First-principles data

Task: estimate the WC result for the (10-10) Co2Ga2Ge surface (P-3m1) (13.7 Å film).
Answer: electronic density of states near the Fermi level (within about 0.2 eV) 0.764 states/eV per atom

Q: What does HSE06 give for a (101) thin film of Fe4CoSi (about 11 Å thick (on the ordered crystal's own axes), with Mn for the outermost Fe)?
A: The electronic density of states near the Fermi level (within about 0.2 eV) is 0.206 states/eV per atom, the spin polarization around the Fermi energy is 0.98 % and the highest spin moment of any atom is 4.102 μ_B.

Q: What does HSE06 give for the (110) surface of LaPt2SnP (P4/nmm) (6.7 Å film) (remark: doubtful)?
A: The electronic density of states near the Fermi level (within about 0.2 eV) is 0.328 states/eV per atom.

Q: What does PBEsol give for the (010) Fe3Al2 surface (Fdd2) (12.3 Å film) (remark: doubtful: the cells may differ in a second way, such as a distortion that only some of them made, so their differences needn't come from the stated change)?
A: The electronic density of states near the Fermi level (within about 0.2 eV) is 0.755 states/eV per atom, the spin polarization around the Fermi energy is -23.75 % and the highest spin moment of any atom is 2.284 μ_B.

Task: estimate the r2SCAN result for CaRhN (P4/mmm).
Answer: electronic density of states near the Fermi level (within about 0.2 eV) 0.396 states/eV per atom and mean Fermi speed 6.919 10⁵ m/s

Task: estimate the r2SCAN result for the (10-10) Ba3FeSb2O6 surface (P-3m1) (10.0 Å film) (remark: not the ground state).
Answer: electronic density of states near the Fermi level (within about 0.2 eV) 0.261 states/eV per atom and highest spin moment of any atom 3.545 μ_B

Q: What does OFR2 give for ScZr4N5 (I4/m)?
A: The electronic density of states near the Fermi level (within about 0.2 eV) is 0.284 states/eV per atom.

Task: estimate the r2SCAN result for CaZnSn (P6_3mc).
Answer: electronic density of states near the Fermi level (within about 0.2 eV) 0.087 states/eV per atom

Q: What does r2SCAN+rVV10 give for the (001) ZrNi4P2 surface (P4_2/mnm) (5.3 Å film)?
A: The electronic density of states near the Fermi level (within about 0.2 eV) is 0.785 states/eV per atom.

Q: What does optB88-vdW give for the (11-20) Co2PtNiCu4 surface (P3m1) (3.8 Å film)?
A: The electronic density of states near the Fermi level (within about 0.2 eV) is 1.046 states/eV per atom, the spin polarization around the Fermi energy is -54.72 % and the highest spin moment of any atom is 1.947 μ_B.

Q: What does PBEsol give for Ta2AlC (R3m)?
A: The electronic density of states near the Fermi level (within about 0.2 eV) is 0.335 states/eV per atom, the mean Fermi speed is 5.632 10⁵ m/s, the isotropic shear modulus μ (Hill approximation) is 131.1 GPa, the Young's modulus (Voigt–Reuss–Hill average) is 324.5 GPa, the C11 is 372.2 GPa and the C12 is 121.3 GPa.
Experiment gives Ta2AlC (211 MAX phase, P63/mmc) a Young's modulus of 292 GPa. Experiment gives Ta2AlC (P63/mmc) a shear modulus of 121 GPa (polycrystal, experiment).

Task: estimate the vdW-DF3-opt1 result for the (110) SrCuGe surface (I4_1md) (6.1 Å film).
Answer: electronic density of states near the Fermi level (within about 0.2 eV) 0.785 states/eV per atom